Nb7B4C4 (Immm): theory against experiment

Volume
- calculated, r2SCAN+rVV10: 10.88 Å³/atom
- calculated, r²SCAN: 10.93 Å³/atom
- calculated, GGA-PBE: 10.97 Å³/atom
- lab: 10.91 Å³/atom (diffraction)